DFT results

With rev-vdW-DF2, we obtain for ordered InTe0.5Se0.5 (space group Cm, no. 8) (+1.12% shear strain between [001] and [010]) (remark: doubtful: the gap is so narrow that the bands may be crossed or inverted) a calculated energy gap of 0.08 eV. Calculations on FeSi-type RuSi (space group P2_13, no. 198) with RPBE yield a calculated energy gap of 0.22 eV. In experiments on RuSi (P213), the band gap is 0.26 eV (electrical transport). With GGA-PBEsol, we obtain for Ga3AlN2P2 (space group Cmm2, no. 35) (+1.2% biaxial strain in the (001) plane) a calculated energy gap of 0.00 eV. With GGA-PBEsol, we obtain for a two-dimensional structure of PbMnCl2I2 a calculated energy gap of 1.82 eV. With r²SCAN, we obtain for alpha-cristobalite-like CO2 (space group P41212) (-1.2% biaxial strain in the (001) plane) a calculated energy gap of 7.39 eV. Calculations on Al2CS (space group R3m, no. 160) (-1% uniaxial strain along [11-20]) with PBE0 yield a calculated energy gap of 2.27 eV. Calculations on CaRe2PAs (space group P3m1, no. 156) (at 4 GPa) with GGA-PBEsol yield a calculated energy gap of 0.00 eV. With GW (G₀W₀@PBE), we obtain for PbBrI (space group P3m1, no. 156) (-0.8% biaxial strain in the (0001) plane) a calculated energy gap of 3.39 eV. With GW (G₀W₀@PBEsol), we obtain for ordered Zr0.5Ti0.5O2 (space group I-4m2, no. 119) (+1% uniaxial strain along [110]) a calculated energy gap of 3.88 eV. Experiment gives unstrained Zr0.5Ti0.5O2 (alloy, Pbcn) a band gap of 3.65 eV (diffuse reflectance at room temperature). Calculations on cubic perovskite LaScO3 (space group Pm-3m, no. 221) with HSE06 yield a calculated energy gap of 4.20 eV. In the lab, LaScO3 (Pnma) shows a band gap of 6.0 eV (onset of optical conductivity). With GGA-PBEsol, we obtain for MgAl2ZrO6 (space group R32, no. 155) a calculated energy gap of 3.69 eV. With GGA-PBEsol, we obtain for PbHg2ZnTe4 (space group Pmm2, no. 25) (+0.5% biaxial strain in the (001) plane) (remark: doubtful: the gap is so narrow that the bands may be crossed or inverted) a calculated energy gap of 0.14 eV. With HSE06@PBE, we obtain for ordered In0.625Ga0.375Se (space group P3m1, no. 156) (+1.2% shear strain between [0001] and [1-100]) a calculated energy gap of 1.01 eV. With GGA-PBE, we obtain for ordered GaP0.6As0.4 (space group R3m, no. 160) a calculated energy gap of 1.04 eV. As measured, GaP0.6As0.4 (alloy, F-43m) has a band gap of 2.1 eV (300 K). With LDA, we obtain for Hf4TiC5 (space group Immm) (+1.6% biaxial strain in the (100) plane) a calculated energy gap of 0.00 eV. Calculations on Zr4CoCu (space group I422, no. 97) with GGA-PBE yield a calculated energy gap of 0.00 eV. With GGA-PBEsol, we obtain for Zr3VO8 (space group Pm-3m, no. 221) (at 4 GPa) a calculated energy gap of 0.00 eV. With HSE06@PBE, we obtain for ordered In0.75Ga0.25Se (space group P3m1, no. 156) (+1% biaxial strain in the (0001) plane) a calculated energy gap of 0.68 eV. Calculations on CuFeSeTe (space group Pmm2, no. 25) with r²SCAN+rVV10 yield a calculated energy gap of 0.00 eV. With GW (G₀W₀@PBE), we obtain for tetragonal rutile SnO2 (+1.5% biaxial strain in the (110) plane) a calculated energy gap of 2.11 eV. Experiment gives SnO2 (P42/mnm) a band gap of 3.7 eV (n-type). Calculations on a two-dimensional structure of ordered W0.5Mo0.5S2 with revTPSS yield a calculated energy gap of 1.82 eV. Calculations on Cs2ZrF4Cl2 (space group P4/mmm) with r²SCAN yield a calculated energy gap of 0.00 eV. Calculations on ZrS (space group P4/nmm, no. 129) (-2.25% biaxial strain in the (001) plane, other dimensions held) with rev-vdW-DF2 yield a calculated energy gap of 0.00 eV. Experiment gives unstrained ZrS (NaCl type, Fm-3m) a band gap of 0 eV (a metal, no gap). Calculations on rutile-type PdF2 with HSE06 yield a calculated energy gap of 0.00 eV.